First-principles data

Within r²SCAN, tetragonal BiOI [P4/nmm] is found to have a hole mass in the heaviest direction of 7.19 mₑ, a holes' distance to the next band at their edge of 0.21 eV, an electrons' least distance to the next band, among the states near their edge of 0.63 eV and a holes' least distance to the next band, among the states near their edge of 0.00 eV.
O3c vacancy with one Nb neighbor in HfO2 under Δμ(O) = −3 eV was studied in VASP (PBEsol, Makov-Payne), where its depth of the first electron equals 1.94 eV, its relaxation energy of the first electron equals 0.990 eV, its correlation energy U equals 0.297 eV and its binding energy equals -0.505 eV.
Within r²SCAN, BaCu [P63/mmc] is found to have a density of 4.65 g/cm³, a cohesive energy of 3.01 eV/atom and a states at Fermi level of 0.53 per eV per atom.
CuBe2O2F [R-3m] was studied in r²SCAN, where its electronic permittivity by r2SCAN equals 4.64.
Within PBEsol, AlIn3P4 on −0.5%-strained AlGa3As2Sb2 (anion first, with Zn–Se pairs) is found to have a size of the barrier's strain of 1.53 %.
Within r2SCAN+rVV10, the (100) surface of HgGa2S4 [I-4] is found to have a semilocal ionisation energy of 7.06 eV and a semilocal electron affinity of 4.91 eV.
Ti on 3-plane MgSe on InP(110) was studied in our DFT code (PBE), where its electron barrier equals 0.540 eV, its log10 of the density of mid-gap states equals 12.18 per eV and cm² and its work of separation equals 1.00 J/m².
SrGa4 [I4/mmm] was studied in PBE, where its energy of formation equals -0.42 eV/atom.
Within VASP (PBEsol with hybrid band edges), GaAs doped to 10^17.6 cm⁻³ with magnesium, grown at 580 °C in 10^−1 bar of hydrogen with the anion chemical potential a fraction 0.5 of the way from the anion-poor to the anion-rich limit, and subsequently annealed at 550 °C is found to have a log10 of the holes per cm³ of 17.55, an acceptor level of 0.0203 eV, a log10 of the compensating charge per cm³ of 13.65 and a supersaturation of -0.0712 eV.
RhIr2Te6 [P-1] was studied in r²SCAN, where its volume equals 25.4 Å³/atom.
When CaMgSi (Pnma) is measured, the band gap is 0.26 eV (photoemission). Within r²SCAN, CaMgSi [Pnma] is found to have a computed least direct gap of 0.18 eV.
ordered Rb0.5Li0.5ScO2 [R3m] was studied in r²SCAN, where its energy of formation equals -3.04 eV/atom.
ScInF6 [P312] was studied in r2SCAN+rVV10, where its mean electron mass equals 0.80 m_e.
A neutral O vacancy in LiBiO3 [C2/m] (O-rich) was studied in r²SCAN, where its defect formation energy equals 1.72 eV.
Within embedded-cluster CASCI(3,5) on r2SCAN orbitals, Cs2NaInCl6:Mo³⁺ is found to have a ²E level of 1.271 eV, a Stokes shift of ⁴T2 of 0.578 eV and an emission energy of 1.271 eV.
Rb2PdS2 [Immm] was studied in r2SCAN+rVV10, where its volume equals 25.9 Å³/atom.
Ca(OH)2 [P-3m1] was studied in r2SCAN+U, scaled to measurement, where its energy of Mn²⁺'s emission from r2SCAN+U equals 1.72 eV.
Within r²SCAN, GdNi2B2C [I4/mmm] is found to have a volume of 10.9 Å³/atom.
In experiments on CdGa2S4 (I-4), the volume is 22.37 Å³/atom (diffraction). CdGa2S4 [P-42m] was studied in HSE06+D3, where its volume equals 21.9 Å³/atom.
Within PBE, NaNi2P2 [I4/mmm] is found to have a volume of 14.0 Å³/atom.
Within HSE06, KCa(N3)3 [R-3m] is found to have a computed band gap of 4.68 eV.
Within r²SCAN, CoRhGe [Pnma] is found to have a density of 10.01 g/cm³, an energy above competing phases of 130 meV/atom, a cohesive energy of 4.92 eV/atom and a states at Fermi level of 0.67 per eV per atom.
CuAlTeSe [I2_12_12_1] was studied in r2SCAN+D4, where its density equals 5.11 g/cm³ and its energy above competing phases equals 26 meV/atom.
SiO2: α-quartz with 2 H added, in charge state +2, structure 2d3e32 was studied in our DFT code (PBEsol), where its energy from the start equals -0.19 eV.
Within RPBE, ThZrSn(0 0 1) surface [I4/mmm] is found to have an adsorption energy of N by RPBE of -1.32 eV.
Within HSE06, Au3PO4 [C2/c] is found to have a computed least direct gap of 2.56 eV.
Within rev-vdW-DF2, Cs8BiTe [P4mm] is found to have a volume of 72.2 Å³/atom.
Within DD-r2SCANH with spin-orbit coupling, Cs6Pb2O5 [C2/m] is found to have an excess of the least direct gap over the band gap by DD-r2SCANH of 0.02 eV.
Within r2SCAN+rVV10, NaMgScBr6 [C2] is found to have a computed band gap of 3.50 eV.
FeCoGa2 [Fm-3m] (no spin) was studied in r²SCAN, where its density equals 9.14 g/cm³, its cohesive energy equals 3.77 eV/atom and its states at Fermi level equals 0.392 per eV per atom.
Within our DFT code (r2SCAN), WS2 (dopant: Nb, doping density: 10^20.52/cm³, growth: 1100 °C at anion share 0.78) (remark: in holes, at the solubility limit) is found to have a log10 of the doping limit per cm³ of 20.86.
YAu [Cmcm] (spin-paired calculation) was studied in r2SCAN+rVV10, where its energy of formation equals -0.94 eV/atom.